Simulation summary

| Compound | Symmetry | Case | Theory | Remark | Result | measured |
|---|---|---|---|---|---|---|
| Ti4TaV3C4 | R3m | Mg substituting for Ti (site 2 of 2), 1 in 8 | PBEsol | - | substitution energy 1.93 eV | - |
| epsilon-indium monoselenide | - | rhenium incorporated on the indium sublattice (site 1 of 2), x_Re = 6.25% | r2SCAN+rVV10 | doubtful | net spin moment of the cell 0.000 μB; largest spin moment on one atom 0.000 μB | - |
| tetragonal ordered PbSe<sub>0.5</sub>Te<sub>0.5</sub>(0 0 1) | P4/nmm, #129 | thickness t = 12.6 Å | HSE12 | - | calculated smallest direct gap 1.260 eV | bulk PbSe0.5Te0.5 (alloy, Fm-3m): band gap = 0.3 eV (300 K, optical gap) |
| tetragonal Sc<sub>4</sub>CS<sub>3</sub>(1 0 0) | I4/mmm, #139 | thickness t = 10.1 Å | r2SCAN+D3(BJ) | doubtful: it includes the strain energy of another functional's geometry | surface energy 0.92 J/m2 | - |